| compound | space group | functional | volume per atom [Å3/atom] | observed |
|---|---|---|---|---|
| CoThI5F | P1 | r2SCAN+U | 41.0 | - |
| Sb2Si2O7 | Imm2, No. 44 | HSE06 | 23.6 | - |
| LiAgB2S5 | C2221 | r2SCAN | 20.5 | - |
| Sr(BrO3)2·H2O | C2/c | r2SCAN+rVV10 | 12.8 | - |
| CsNbCl3 | P6_3/mmc, No. 194 | PBE | 29.4 | - |
| Na2MoTcO6 | P2_1/c, No. 14 | r2SCAN+rVV10 | 11.1 | - |
| Sm2O2Se | P-3m1, No. 164 | PBE | 18.9 | volume 18.36 Å³/atom (diffraction) |
| Rb3YF6 | P2_1/c, No. 14 | r2SCAN | 20.8 | Rb3YF6 (I4/mmm): volume 20.16 Å³/atom (diffraction) |